At the DFT-LDA level, Al3Ga3WO12 (space group R3) (at 3 GPa) shows a volume of 9.2 Å³ per atom.
According to DFT-LDA, YScO<sub>3</sub> (yttrium orthoscandate) (space group R-3c, #167) has a volume of 11.8 Å³ per atom.
At the PET-OMAD-S (machine-learned potential) level, Sn<sub>2</sub>GeSi<sub>3</sub>N<sub>8</sub> (space group Pm, #6) (+1.5% shear strain between [010] and [100]) shows an energy relative to the unstrained cell of 0.401 meV/atom and a shear stress of 0.697 GPa.
According to PBE+U, BaSrNi4O8 (space group Pmmn) has a net moment of 0.29 μB per atom.
At the DFT (PBEsol) level, Sr<sub>2</sub>InMnO<sub>5</sub>F (space group Pmmm, #47) (remark: not the ground state) shows a shear modulus (Hill average) of 71.88 GPa, a Young's modulus (Hill average) of 183.7 GPa, a largest spin moment on one atom of 2.353 μB, a Poisson's ratio (Hill average) of 0.278, a longitudinal speed of sound in a polycrystal of 6.358 km/s and a transverse speed of sound in a polycrystal of 3.527 km/s.
According to PET-OMat-S (machine-learned potential), TiNbCo<sub>4</sub>Al<sub>2</sub> (space group P-4m2, #115) (-1% biaxial strain in the (001) plane) has an energy relative to the unstrained cell of 2.364 meV/atom and a mean in-plane stress, positive in tension of -2.929 GPa.
According to MACE-MPA-0+D3(BJ) (machine-learned potential), Gd<sub>2</sub>OSe<sub>2</sub> (space group Pnma, #62) has an energy of formation of -2.61 eV per atom.
At the PET-MAD-S 1.6 (machine-learned potential) level, Li<sub>2</sub>InAlTe<sub>4</sub> (space group I-4, #82) shows a bulk modulus of 27 GPa.
According to DFT-LDA, defect chalcopyrite CdGa2Te4 (space group I-4) has a hole mass (harmonic mean over directions) of 0.183 m_e.
According to r2SCAN meta-GGA, VMoN<sub>2</sub> (space group P-6m2, #187) (-1.5% biaxial strain in the (0001) plane) has a volume of 9.1 Å³ per atom.
At the PBE+U level, a two-dimensional crystal of CrSBr (chromium thiobromide) (+2.4% uniaxial strain in its plane, at right angles to a shortest lattice vector) shows a largest spin moment on one atom of 2.986 μB.
According to DFT (PBEsol), W<sub>2</sub>GeSi<sub>3</sub> (space group Amm2, #38) (-1.5% biaxial strain in the (100) plane) has a density of states within about 0.2 eV of the Fermi level of 0.097 states/eV per atom, an energy relative to the unstrained cell of 12.07 meV/atom and a mean in-plane stress, positive in tension of -9.283 GPa.
At the DFT-LDA level, KLaZr<sub>2</sub>O<sub>6</sub> (space group Amm2, #38) (remark: doubtful: it includes the strain energy of another functional's geometry) shows an energy of formation of -3.59 eV per atom.
At the DFT (PBEsol) level, CoVO<sub>4</sub> (space group Cmmm, #65) (-0.5% biaxial strain in the (010) plane) shows a volume of 8.9 Å³ per atom.
At the DFT (PBE) level, TaRu2Al (space group P4/mmm) (+1.5% uniaxial strain along [100]) shows a density of states within about 0.2 eV of the Fermi level of 0.254 states/eV per atom, a mean Fermi velocity of 4.096 10⁵ m/s, an energy relative to the unstrained cell of 3.276 meV/atom and a uniaxial stress, positive in tension of 4.706 GPa.
According to PBE+D3(BJ), YTeCl (space group P63mc) has a static permittivity of 13.2.
According to PET-OMat-S (machine-learned potential), WRuN<sub>2</sub> (space group Cc, #9) has an energy of formation of 0.08 eV per atom.
At the MACE-MPA-0 (machine-learned potential) level, Mo<sub>2</sub>CoNiSi<sub>8</sub> (space group P2/m, #10) (at 12 GPa) shows a volume of 13.2 Å³ per atom.
At the DFT (PBEsol) level, HfZrN2 (space group P4/mmm) shows a density of states within about 0.2 eV of the Fermi level of 0.307 states/eV per atom, a mean Fermi velocity of 10.13 10⁵ m/s, a shear modulus (Hill average) of 165.9 GPa, a Young's modulus (Hill average) of 415.7 GPa, an elastic constant C11 of 493.0 GPa and an elastic constant C12 of 229.7 GPa.
At the SevenNet-l3i5 (machine-learned potential) level, Nb<sub>4</sub>BPO<sub>2</sub> (space group P-3m1, #164) shows a volume of 12.4 Å³ per atom.
At the DFT (PBEsol) level, BaPtP (space group P2<sub>1</sub>3, #198) (+1.5% uniaxial strain along [111]) shows a lattice constant a of 6.537 Å, a density of 8.641 g/cm³, a mean distance to the nearest neighbour of 2.612 Å, a shortest distance from P to its first shell of neighbours of 2.352 Å, a longest distance from P to its first shell of neighbours of 2.364 Å and a mean transverse strain of -0.448 %. In the lab, unstrained BaPtP (cubic LaIrSi-type, P213) shows a = 6.533 Å (300 K, powder X-ray diffraction).
According to GLLB-SC, CdHgS<sub>2</sub> (space group Cm, #8) (-0.5% uniaxial strain along [100]) has a calculated band gap of 1.11 eV.
According to DFT (PBE), CsRbCl<sub>8</sub> (space group Pc, #7) (+0.75% biaxial strain in the (100) plane) (remark: doubtful) has a volume of 34.3 Å³ per atom.
According to HSE06@PBE, YInGa<sub>4</sub>N<sub>6</sub> (space group Cm, #8) has a calculated smallest direct gap of 2.443 eV.